{"compound": "SrAu3In3", "space_group": "Pmmn", "method": "r2SCAN", "linear thermal expansion coefficient α_a at room temperature [10⁻⁶/K]": 22.0, "axial thermal expansivity (1/b)(db/dT) at room temperature [10⁻⁶/K]": 21.0, "c-axis CTE at room temperature [10⁻⁶/K]": 11.9}
{"compound": "ordered In0.75Al0.25N", "space_group": "Cm", "method": "r2SCAN", "linear thermal expansion coefficient α_a at room temperature [10⁻⁶/K]": 3.6, "axial thermal expansivity (1/b)(db/dT) at room temperature [10⁻⁶/K]": 4.4, "c-axis CTE at room temperature [10⁻⁶/K]": 4.2}
{"compound": "C14 Laves phase MgZn2", "method": "r2SCAN", "linear thermal expansion coefficient α_a at room temperature [10⁻⁶/K]": 21.0, "axial thermal expansivity (1/b)(db/dT) at room temperature [10⁻⁶/K]": 21.0, "c-axis CTE at room temperature [10⁻⁶/K]": 20.0}
{"compound": "ordered Sn0.75Ge0.25O2", "space_group": "Immm", "method": "r2SCAN", "linear thermal expansion coefficient α_a at room temperature [10⁻⁶/K]": 3.5, "axial thermal expansivity (1/b)(db/dT) at room temperature [10⁻⁶/K]": 4.5, "c-axis CTE at room temperature [10⁻⁶/K]": 5.2}
{"compound": "BaHf(BO3)2", "space_group": "R-3c", "method": "r2SCAN", "linear thermal expansion coefficient α_a at room temperature [10⁻⁶/K]": 4.7, "axial thermal expansivity (1/b)(db/dT) at room temperature [10⁻⁶/K]": 4.7, "c-axis CTE at room temperature [10⁻⁶/K]": 4.8}
{"compound": "pyrophanite (MnTiO3)", "space_group": "R-3", "method": "r2SCAN+U", "linear thermal expansion coefficient α_a at room temperature [10⁻⁶/K]": 6.9, "axial thermal expansivity (1/b)(db/dT) at room temperature [10⁻⁶/K]": 6.9, "c-axis CTE at room temperature [10⁻⁶/K]": 11.6}
{"compound": "T′-phase La2CuO4", "method": "r2SCAN", "linear thermal expansion coefficient α_a at room temperature [10⁻⁶/K]": 10.2, "axial thermal expansivity (1/b)(db/dT) at room temperature [10⁻⁶/K]": 10.2, "c-axis CTE at room temperature [10⁻⁶/K]": 13.6, "experiment": "La2CuO4 (Cmce): linear thermal expansion coefficient = 13.8 10⁻⁶/K (293 to 1273 K, mean value)"}
{"compound": "hexagonal La2O2S", "method": "r2SCAN", "linear thermal expansion coefficient α_a at room temperature [10⁻⁶/K]": 9.1, "axial thermal expansivity (1/b)(db/dT) at room temperature [10⁻⁶/K]": 9.1, "c-axis CTE at room temperature [10⁻⁶/K]": 10.0, "experiment": "linear thermal expansion coefficient = 3 10⁻⁶/K (hexagonal, single crystal, in the basal plane), linear thermal expansion coefficient = 6 10⁻⁶/K (hexagonal, single crystal, along c)"}
{"compound": "Pt2Si", "space_group": "I4/mmm", "method": "r2SCAN", "linear thermal expansion coefficient α_a at room temperature [10⁻⁶/K]": 5.9, "axial thermal expansivity (1/b)(db/dT) at room temperature [10⁻⁶/K]": 5.9, "c-axis CTE at room temperature [10⁻⁶/K]": 12.7}
{"compound": "LiNbO3-type ZnTiO3", "space_group": "R3c", "method": "r2SCAN", "linear thermal expansion coefficient α_a at room temperature [10⁻⁶/K]": 8.3, "axial thermal expansivity (1/b)(db/dT) at room temperature [10⁻⁶/K]": 8.3, "c-axis CTE at room temperature [10⁻⁶/K]": 6.9}
{"compound": "ZrSi2", "space_group": "Cmcm", "method": "r2SCAN", "linear thermal expansion coefficient α_a at room temperature [10⁻⁶/K]": 10.2, "axial thermal expansivity (1/b)(db/dT) at room temperature [10⁻⁶/K]": 8.6, "c-axis CTE at room temperature [10⁻⁶/K]": 6.8, "experiment": "linear thermal expansion coefficient = 8.7 10⁻⁶/K (orthorhombic, 273 to 1273 K), linear thermal expansion coefficient = 8.6 10⁻⁶/K (rhombic)"}
{"compound": "ordered ZnTe0.25Se0.75", "space_group": "R3m", "method": "r2SCAN+rVV10", "linear thermal expansion coefficient α_a at room temperature [10⁻⁶/K]": 7.9, "axial thermal expansivity (1/b)(db/dT) at room temperature [10⁻⁶/K]": 7.9, "c-axis CTE at room temperature [10⁻⁶/K]": 7.0}
{"compound": "alpha-Sc", "method": "r2SCAN", "linear thermal expansion coefficient α_a at room temperature [10⁻⁶/K]": 10.8, "axial thermal expansivity (1/b)(db/dT) at room temperature [10⁻⁶/K]": 10.8, "c-axis CTE at room temperature [10⁻⁶/K]": 8.0, "experiment": "linear thermal expansion coefficient = 7.61 10⁻⁶/K (in the basal plane, 300 K), linear thermal expansion coefficient = 15.3 10⁻⁶/K (α, close-packed hexagonal, along c, 297 K)"}
{"compound": "PbCl2-type CaF2", "method": "r2SCAN", "linear thermal expansion coefficient α_a at room temperature [10⁻⁶/K]": 28.0, "axial thermal expansivity (1/b)(db/dT) at room temperature [10⁻⁶/K]": 23.0, "c-axis CTE at room temperature [10⁻⁶/K]": 8.1, "experiment": "CaF2 (Fm-3m): linear thermal expansion coefficient = 20 10⁻⁶/K (polycrystal, 298 to 573 K, Irtran 3), linear thermal expansion coefficient = 19 10⁻⁶/K (approximate)"}
{"compound": "alpha-V2O5", "space_group": "Pmmn", "method": "r2SCAN+rVV10", "linear thermal expansion coefficient α_a at room temperature [10⁻⁶/K]": -0.7, "axial thermal expansivity (1/b)(db/dT) at room temperature [10⁻⁶/K]": -4.4, "c-axis CTE at room temperature [10⁻⁶/K]": 43.0, "experiment": "linear thermal expansion coefficient = 17.2 10⁻⁶/K (303 to 902 K, X-ray powder diffraction), linear thermal expansion coefficient = 35.2 10⁻⁶/K (along c, 303 to 902 K, X-ray powder diffraction)"}
{"compound": "Cr3AlB4", "space_group": "Pmmm", "method": "r2SCAN", "linear thermal expansion coefficient α_a at room temperature [10⁻⁶/K]": 6.8, "axial thermal expansivity (1/b)(db/dT) at room temperature [10⁻⁶/K]": 5.7, "c-axis CTE at room temperature [10⁻⁶/K]": 6.9}
{"compound": "2H-CuScO2", "space_group": "P63/mmc", "method": "r2SCAN", "linear thermal expansion coefficient α_a at room temperature [10⁻⁶/K]": 6.2, "axial thermal expansivity (1/b)(db/dT) at room temperature [10⁻⁶/K]": 6.2, "c-axis CTE at room temperature [10⁻⁶/K]": -0.7}